ordered MoSe₁.₅Te₀.₅ in P3m1, +0.8% equibiaxial strain in (0001) | PBE+D3(BJ) (remark: doubtful) | average high-frequency dielectric constant: 15.67 | directionally averaged long-wavelength refractive index: 3.959
rutile-type CaBr₂ | PBEsol | average high-frequency dielectric constant: 3.246 | directionally averaged long-wavelength refractive index: 1.802 | linear birefringence (e-ray index minus o-ray index): 0.028
NaCl-type CsF | PBE+D3(BJ) | average high-frequency dielectric constant: 2.333 | directionally averaged long-wavelength refractive index: 1.528 | linear birefringence (e-ray index minus o-ray index): 0.000; vs experiment: electronic permittivity = 2.16 (293 K), refractive index = 1.477 (cubic, single crystal, at 589 nm, 298 K)
ZrSSe in P3̄m1 | PBE+D3(BJ) (remark: doubtful) | average high-frequency dielectric constant: 12.79
rutile GeO₂ | PBE | average high-frequency dielectric constant: 4.449 | directionally averaged long-wavelength refractive index: 2.109; vs experiment: electronic permittivity = 4.1 (in the basal plane), refractive index = 2.05 (tetragonal, rutile)
ZnTe in F-43m | PBEsol (remark: doubtful) | average high-frequency dielectric constant: 9.071; vs experiment: electronic permittivity = 7.3 (cubic, 300 K)
CsCl in Fm3̄m, at the lattice parameters of RbCl | PBE+D3(BJ) | average high-frequency dielectric constant: 2.677 | directionally averaged long-wavelength refractive index: 1.636 | linear birefringence (e-ray index minus o-ray index): 0.000; vs experiment: unstrained CsCl (Pm-3m): electronic permittivity = 2.62; unstrained CsCl (cubic, Pm-3m): refractive index = 1.6418 (at 589 nm, 298 K)
TiGeO₄ in Cmmm, -1% equibiaxial strain in (100) | PBE (remark: doubtful) | average high-frequency dielectric constant: 5.948